Computed values

- MoS2, freestanding sheet, strained -0.8% along both in-plane axes: HSE06@PBE calculated smallest direct gap 2.449 eV
- BaCaNbO6Ti (space group P4mm, #99), pressure: 10 GPa: GGA-PBE cell parameter a 3.954 Å, c-axis length 7.892 Å, theoretical density 5.575 g/cm3, mean NN distance 2.102 Å, shortest Ba nearest-neighbour distance 2.796 Å, maximum first-shell Ba–neighbour separation r_max 2.884 Å
- GeMoSi5W2 (space group I4mm, #107): GGA-PBE density of states N(E) averaged over approximately E_F ± 0.2 eV 0.099 states/eV per atom
- zinc-blende SZn (space group F-43m, #216), uniaxially strained by +0.75% along [111]: GW (G0W0 from PBE) calculated smallest direct gap 3.295 eV [experiment: unstrained SZn (F-43m): band gap 3.7 eV (295 K, optical transmission)]
- GeO4Zr (space group C2/m, #12): rigid-ion Morse (force field) (remark: doubtful: it relaxed to a cell whose proportions differ from the given one's by over 8%) minimum optical phonon frequency ω_min at the Γ point (imaginary modes negative) -98.74 cm^-1
- ordered CdSe0.625Te0.375 (space group P3m1, #156): r²SCAN calculated smallest direct gap 0.589 eV
- CoFe (space group Cmmm, #65), -3% biaxial strain parallel to (001): r²SCAN magnetic moment 2.32 μB/atom [experiment: unstrained CoFe (ordered CsCl type, Pm-3m): saturation moment per atom 2.5 μB (298 K, atomically ordered, approximate value)]
- TiMoN2 (space group R-3m): SevenNet-l3i5 (machine-learned potential) minimum optical phonon frequency ω_min at the Γ point (imaginary modes negative) -110.7 cm^-1
- ordered ZnSe0.4Te0.6 (space group R3m, #160): GGA-PBE formation energy -0.53 eV/atom
- Al2InN4Y (space group Pmmm, #47): PET-OMat-S (machine-learned potential) V/N 11.6 A^3/atom
- Ba2O6PaY (space group Fm-3m, #225): MACE-MPA-0 (machine-learned potential) minimum optical phonon frequency ω_min at the Γ point (imaginary modes negative) -141.0 cm^-1
- half-Heusler TiNiGe (space group F-43m): GGA-PBEsol hole conductivity effective mass (directional harmonic mean) 0.877 mₑ, G_VRH 91.19 GPa, VRH-averaged elastic modulus E 230.5 GPa, second-order elastic constant C11 267.7 GPa, second-order elastic constant C12 109.9 GPa
- Co3FeNi (space group Cm, #8): EAM (force field) G_VRH 57.93 GPa, VRH-averaged elastic modulus E 155.7 GPa, ν_VRH 0.344, aggregate compressional wave velocity V_P 5.294 km s⁻¹, v_t (polycrystal) 2.584 km s⁻¹, Debye temperature from elastic constants 386.8 K
- P3Sc2Tl (space group P-6m2, #187): r²SCAN V/N 20.6 A^3/atom
- Fe2HfO6Pb (space group R32, #155): revTPSS magnetic moment 0.60 μB/atom
- KSrCO3F (space group P-6m2), +3% uniaxial strain along [0001]: LDA V/N 15.2 A^3/atom [experiment: unstrained KSrCO3F (P-6m2): volume 16.07 Å³/atom (293 K, diffraction)]